Task: estimate the DFT-HSE06 result for a (11-20)-oriented surface of trigonal SrLaZn2Si2 [P-3m1] (thickness t = 10.5 Å).
Answer: computed band gap Eg 0.00 eV

Q: What does DFT-r2SCAN give for a (100)-oriented slab of Mg2Zn2Al (roughly 13 angstroms thick, using the ordered phase's crystallographic axes, outermost magnesium atoms replaced by indium)?
A: The computed band gap Eg is 0.00 eV.

Q: What does HSE03 give for a (001)-oriented surface of orthorhombic CaZrO3 [Pnma] (thickness t = 11.1 Å)?
A: The computed band gap Eg is 5.21 eV.

Task: estimate the SOGGA result for a (110)-oriented slab of CrMnIrSi (roughly 8 Å in thickness, outermost Cr sites occupied by Nb) (remark: doubtful).
Answer: computed band gap Eg 0.00 eV

Task: estimate the GAM result for a two-dimensional structure of monoclinic GaAlSe3 [C2/m] (N = 2 layers).
Answer: computed band gap Eg 1.56 eV

Q: What does DFT-HSE06 give for a (010)-oriented slab of IrRh2In3 (~13 Å slab cut parallel to {110} of the cubic parent structure, with Tl occupying the outermost In sites)?
A: The computed band gap Eg is 0.00 eV.

Q: What does DFT-HSE06 give for a (010)-oriented surface of monoclinic Ge2Si5C [Cm] (thickness t = 5.5 Å) (remark: doubtful: the cells may differ in a second way, such as a distortion that only some of them made, so their differences needn't come from the stated change)?
A: The computed band gap Eg is 0.48 eV.

Task: estimate the MS0 result for a two-dimensional structure of monoclinic Hf2Zr3S7Se3 [Cm] (N = 2 layers).
Answer: computed band gap Eg 1.10 eV

Task: estimate the BEEF-vdW result for Ca2RuCoSn4 [Pm].
Answer: computed band gap Eg 0.00 eV

Task: estimate the DFT-r2SCAN result for a (110)-oriented surface of orthorhombic SrCa3Ge2 [Pmc2_1] (thickness t = 4.3 Å).
Answer: computed band gap Eg 0.00 eV

Q: What does DFT-r2SCAN give for monoclinic Pb3Zn2S2Te3 [Cm]?
A: The computed band gap Eg is 1.06 eV.

Task: estimate the DFT-HSE06 result for the (10-11) surface of V6WO12 [R-3] (11.2 Å film) (remark: doubtful).
Answer: computed band gap Eg 0.81 eV

Task: estimate the DFT-HSE06 result for Au2In [I4/mcm].
Answer: computed band gap Eg 0.00 eV

Task: estimate the DFT-PBEsol result for RbKCl2 [Fm-3m].
Answer: computed band gap Eg 4.96 eV

Task: estimate the WC result for Mg2Rh [I4/mmm].
Answer: computed band gap Eg 0.00 eV

Q: What does r2SCAN+D3(BJ)-ATM give for the (100) surface of Sr2Pt2Pd2P3 [I-4m2] (8.3 Å film)?
A: The computed band gap Eg is 0.00 eV.

Task: estimate the r2SCAN+SOC result for orthorhombic Zr2PtSi2 [Immm].
Answer: computed band gap Eg 0.00 eV

Task: estimate the HSE06+D3(BJ) result for a two-dimensional structure of monoclinic W5S7Se3 [Cm] (1-layer).
Answer: computed band gap Eg 2.23 eV
As measured, WS1.4Se0.6 (alloy, P63/mmc) has an optical gap of 1.81 eV (1 layer, micro-photoluminescence peak).

Task: estimate the DFT-PBEsol result for monoclinic Sc2AlN3 [P2_1/m].
Answer: computed band gap Eg 0.34 eV

Q: What does PBEsol+DMFT give for orthorhombic ScNi2Pt2Au [Imm2]?
A: The computed band gap Eg is 0.00 eV.

Task: estimate the DFT-HSE06 result for a (001)-oriented surface of monoclinic Y3Cu2Zn4 [C2/m] (thickness t = 22.7 Å).
Answer: computed band gap Eg 0.00 eV

Q: What does DFT-HSE06 give for NbVSn2S6Se2 [Cm]?
A: The computed band gap Eg is 0.57 eV.

Task: estimate the HISS result for a (11-20)-oriented surface of trigonal CsGaBiH [P3m1] (thickness t = 9.1 Å).
Answer: computed band gap Eg 1.80 eV

Task: estimate the HSE12 result for SrNiSO2 [Cmcm].
Answer: computed band gap Eg 0.98 eV

Q: What does DFT-r2SCAN give for a (11-20)-oriented surface of rhombohedral PdSe [R3m] (thickness t = 15.9 Å)?
A: The computed band gap Eg is 0.00 eV.
In the lab, bulk PdSe (P42/m) shows a band gap of 0.2 eV (thermal gap).

Q: What does HISS give for orthorhombic NbW6Mo5 [Immm]?
A: The computed band gap Eg is 0.00 eV.

Q: What does WC give for trigonal Pt7Cu2 [P-31m]?
A: The computed band gap Eg is 0.00 eV.

Task: estimate the LDA (VWN) result for monoclinic Mg3Hf2ZrN6 [C2/m].
Answer: computed band gap Eg 1.02 eV

Task: estimate the HISS result for a (010)-oriented surface of monoclinic Cd2HgSe2Te [Cm] (thickness t = 6.6 Å).
Answer: computed band gap Eg 2.28 eV

Task: estimate the HSEsol result for tetragonal CsPb2F5 [I4/mmm].
Answer: computed band gap Eg 4.81 eV

Q: What does HISS+SOC give for a (101)-oriented slab of Ca5Ag4Zn (~7 Å thick ({510} of the parent cubic lattice))?
A: The computed band gap Eg is 0.00 eV.

Q: What does SG4 give for a (001)-oriented surface of tetragonal TiCuSb [I4/mmm] (thickness t = 13.4 Å)?
A: The computed band gap Eg is 0.00 eV.